Calculated properties

We ran rev-vdW-DF2 on WMo3S2Te6 (Pm) and found that its mean distance from S to its 3 nearest neighbours is 2.428 Å.
We ran LDA (VWN) on a substitutional vanadium impurity at the Cr site in CrMnSb2 (Pnnm) (25% V doping) and found that its density of states within about 0.4 eV of the Fermi level is 0.758 states/eV per atom, its net spin moment of the cell is 20.04 μB and its largest spin moment on one atom is 2.849 μB.
We ran MACE-MPA-0 (machine-learned potential) on NaBiO2 (C2/c) and found that its volume is 16.0 Å³/atom. In the lab, it shows a volume of 15.60 Å³/atom (diffraction).
When a substitutional Sb impurity at the As site (site 2 of 2) in Ga3Al3P4As2 (Pmm2) (1-in-4 replacement) is calculated with DFT-PBE, the calculated widest gap near the Fermi level is 1.100 eV and the calculated gap between filled and empty levels is 1.100 eV.
When Ni substituting for Sc in B2 ScAl (Pm-3m) (1 in 16) is calculated with PET-OMat-S (machine-learned potential), the substitution energy is 0.58 eV.
We ran DFT (LDA) on Si3CGe2 (P3m1) and found that its density of states within about 0.4 eV of the Fermi level is 0.136 states/eV per atom.
We ran PET-OMat-S (machine-learned potential) on Ni6Al5In4 (R3) and found that its shear modulus (Hill average) is 65.01 GPa, its Young's modulus (Hill average) is 163.5 GPa, its highest zone-centre vibration of the computed cell is 338.1 cm⁻¹, its energy of mixing from Ni2In3 and Ni2Al3 in the P-3m1 structure is 47.16 meV/atom, its Poisson's ratio (Hill average) is 0.258 and its longitudinal speed of sound in a polycrystal is 5.465 km/s.
We ran DFT-PBE on TaNbAsP (Imm2) and found that its density of states within about 0.4 eV of the Fermi level is 0.231 states/eV per atom.
We ran DFT-PBEsol on the (11-20) face of ZnSiCS (R3m) (8.2 Å slab) and found that its surface energy is 0.99 J/m2.
When neutral interstitial Cu in MgCd4ZnS6 (P3m1) (36-atom cell, chemical potentials of the pure elements) is calculated with DFT-PBEsol, the formation energy is 2.07 eV.
When the (10-10) face of TiNi2Al3 (P-3m1) (4.8 Å slab) is calculated with r2SCAN+rVV10 (remark: doubtful: it includes the strain energy of another functional's geometry), the surface energy is 1.76 J/m2.
We ran revPBE on the (001) face of FePtSi2 (P2_1) (4.7 Å slab) (remark: doubtful) and found that its ionization energy is 4.88 eV.
When the (100) surface of IrTe2 (C2/m) (10.1 Å film) is calculated with DFT-PBE, the mean distance to the nearest neighbour is 2.610 Å, the distance between the film's outermost nuclei is 8.527 Å and the shortest distance between two atoms is 2.555 Å.
We ran DFT-PBEsol on the (110) face of WMoGe2Si2 (C2/m) (12.0 Å slab) and found that its density of states within about 0.2 eV of the Fermi level is 0.460 states/eV per atom.
When the (11-20) surface of wurtzite CdS (P63mc) (6.3 Å film) is calculated with DFT-PBE, the ionization energy is 6.09 eV. In the lab, CdS (P63mc) shows an ionisation energy of 7.21 eV.
We ran SevenNet-0 (machine-learned potential) on the (11-20) face of PdFe (R-3m) (5.4 Å slab) and found that its surface energy is 2.09 J/m2.
We ran DFT-PBE on In2Ga2MgCdO8 (Pm) and found that its mean electron effective mass is 0.21 m_e.
We ran vdW-DF on a substitutional Sc impurity at the La site in Ba2LaNbO6 (C2/m) (1-in-4 replacement) (remark: doubtful: it includes the strain energy of another functional's geometry) and found that its substitution energy is -0.55 eV.
We ran DFT-PBE on Fe2PtNi (Pmmm) and found that its net magnetic moment is 1.66 μB/atom.
We ran DFT-PBE on the (11-20) face of In2GaN3 (P3m1) (5.1 Å slab) and found that its ionization energy is 5.09 eV.
We ran r2SCAN+rVV10 on the (100) face of polar orthorhombic hafnium(IV) oxide (Pca2_1) (7.8 Å slab) and found that its ionization energy is 7.53 eV.
When the (100) face of ordered W0.5Mo0.5Si2 (C2/m) (3.9 Å slab) is calculated with DFT-PBEsol, the surface energy is 2.65 J/m2.
When a substitutional Sb impurity at the Ta site (site 3 of 3) in TaMoCN (P3m1) (16.7% Sb doping) is calculated with DFT-PBEsol, the density of states within about 0.4 eV of the Fermi level is 0.360 states/eV per atom.
When a sheet of NbSnS4 (P2/m) (3-layer slab) is calculated with optB88-vdW, the cleavage energy is 0.41 J/m2.
When the (100) surface of Ni2GaSb (Pmn21) (7.3 Å film) is calculated with DFT-PBE (remark: doubtful: it includes the strain energy of another functional's geometry), the surface energy is 1.01 J/m2.
We ran LAK on the neutral B self-interstitial in boron nitride (BN) (P-6m2) (supercell size: 36 atoms) and found that its calculated widest gap near the Fermi level is 1.151 eV and its calculated gap between filled and empty levels is 1.151 eV. Experiment gives undoped BN (P-6m2) an optical gap of 6.04 eV (deep-UV cryogenic micro-photoluminescence of the exciton).
We ran DFT-r2SCAN on a substitutional Mg impurity at the Al site (site 1 of 7) in Al7P2As5 (R3m) (1-in-21 replacement) and found that its lattice constant a is 3.983 Å, its lattice constant c is 68.30 Å, its mean distance from the doped site to its 4 nearest neighbours is 2.540 Å and its change in volume per atom is 0.830 %.
When AuCuI2 (P3m1) is calculated with DFT-PBE, the formation energy is -0.12 eV/atom.
We ran PET-OMat-S+D3(BJ) (machine-learned potential) on a substitutional As impurity at the Te site (6-fold site) in InSbSeTe2 (R3m) (1-in-14 replacement) and found that its substitution energy is 0.77 eV.
We ran GW (G₀W₀@PBE) on ordered AlSb0.75As0.25 (P-43m) and found that its calculated band gap is 1.40 eV.
When neutral interstitial Cu in Si2CGe (P3m1) (supercell size: 32 atoms) is calculated with optB88-vdW, the density of states within about 0.4 eV of the Fermi level is 0.151 states/eV per atom.
We ran HSE06@PBE on NaLiNb2O6 (R3) and found that its calculated band gap is 5.14 eV.